Calculated properties

Q: What does PET-OMat-S (machine-learned potential) give for CoAl4Cu3 in P3m1?
A: The lowest optical phonon frequency at Γ (imaginary shown as negative) is 48.30 1/cm.

Task: estimate the GGA-PBEsol result for NiBaO3 in P63mc, no. 186 (biaxial ε∥ = -1%, (10-10) plane) (remark: doubtful).
Answer: me* 1.26 mₑ

Task: estimate the HSE06 result for AlCuAgNi in Pmmm, no. 47.
Answer: density of electronic states g(E) within roughly 0.2 eV on either side of the Fermi level 0.288 states/eV per atom and avg. Fermi velocity vF 8.935 10⁵ m/s

Task: estimate the HSE12s result for C4MnNS5 in C2/c, no. 15.
Answer: calculated band gap 1.85 eV

Q: What does r²SCAN give for Cu3Au-type Pt3Ti (-0.5% uniaxial deformation along [001])?
A: The volume per atom is 15.0 Å³/atom.
In experiments on unstrained Pt3Ti (Pm-3m), the volume is 14.80 Å³/atom (diffraction).

Task: estimate the LDA result for Al5Ag3 in Cm, no. 8 (biaxial ε∥ = -1%, (001) plane).
Answer: density of electronic states g(E) within roughly 0.2 eV on either side of the Fermi level 0.258 states/eV per atom

Q: What does LDA give for Ag2AsF8 in C2/m, no. 12 (at the lattice parameters of Ag2SbF8)?
A: The density of electronic states g(E) within roughly 0.4 eV on either side of the Fermi level is 0.274 states/eV per atom.

Task: estimate the r2SCAN-L result for Li4OBr2 in I4/mmm, no. 139 (+2% biaxial (110) strain at constant perpendicular cell length) (remark: doubtful).
Answer: mh* (harmonic average over directions) 2.626 mₑ

Q: What does HSE06 give for AgTeS2 in Pmn21, no. 31?
A: The volume per atom is 25.0 Å³/atom.

Q: What does HSE06 give for MgLi2Br4 in Cmmm, no. 65 (+0.8% uniaxial deformation along [010])?
A: The cell length a is 7.800 Å, the unit-cell parameter b is 11.13 Å, the c is 3.854 Å, the crystal density is 3.551 g cm⁻³, the average distance from each atom to its closest neighbor is 2.690 Å and the shortest center-to-vertex distance in the Br coordination polyhedron is 2.669 Å.
In the lab, MgLi2Br4 (Cmmm) shows a = 7.779, b = 11.043, c = 3.865 Å (318 K, neutron powder diffraction, on the paper's own axes).

Q: What does PBEsol+SOC give for NiPtBa2O6 in Fm-3m, no. 225?
A: The net magnetization is 0.35 Bohr magnetons per atom.

Task: estimate the PET-MAD-S 1.6 (machine-learned potential) result for K2PbSnGeS4 in Cm.
Answer: volume per atom 27.2 Å³/atom

Q: What does HSE06 give for WNa4O5 in I4, no. 79?
A: The bulk modulus B0 is 44 GPa.

Q: What does r2SCAN+D3(BJ) give for tetragonal CHN in I4mm (at 4 GPa)?
A: The me* is 1.08 mₑ.

Q: What does TM give for ordered Hf0.75Zr0.25O2 in Amm2, no. 38 (biaxial ε∥ = +2%, (001) plane)?
A: The calculated band gap is 4.06 eV.

Q: What does r²SCAN give for t-ZrO2 (shear strain of +1.5% between the [001] and [110] directions)?
A: The me* is 0.83 mₑ.